Computed values

When wurtzite indium monophosphide in P63mc is calculated with MACE-MPA-0 (machine-learned potential), the mean atomic volume is 26.7 Å3/atom. Experiment gives InP (F-43m) a volume of 25.41 Å³/atom (diffraction).
When FeNiB in Fmmm is calculated with DFT-r2SCAN, the magnetic moment is 0.84 μB/atom.
When the point defect As_P in wurtzite boron monophosphide in P63mc (substituted fraction x = 1/18) is calculated with DFT (LDA), the calculated largest gap near EF is 1.062 eV and the calculated HOMO-LUMO energy gap ΔEHL is 1.062 eV. In experiments on undoped BP (F-43m), the band gap is 2.0 eV (300 K).
When the (110) surface of ZnSnSb2 in I-42d (4.5 Å film) is calculated with HSE03, the calculated bandgap energy is 0.88 eV. In experiments on bulk ZnSnSb2 (chalcopyrite, I-42d), the band gap is 0.4 eV (298 K).
When Se substituting for I in SbSI in Pnma (1 in 8) is calculated with r²SCAN+rVV10, the net spin magnetization integrated over the cell is 1 μB and the maximum spin magnetic moment on a single atom is 0.366 μB.
We ran DFT-PBE on the neutral point defect Cu_i in zinc blende gallium bismide in F-43m (in the gallium-rich limit, using a cell of 32 atoms) and found that its defect formation energy is 1.09 eV.
We ran optB88-vdW on a sheet of HfZrS2Se2 in Cm (2 layers) and found that its cleavage energy Ecl is 0.39 J m⁻².
We ran DFT-PBE on the (100) surface of PtPdSi2 in Pmn21 (5.3 Å film) and found that its average DOS within approximately ±0.2 eV of the Fermi level is 0.413 states/eV per atom.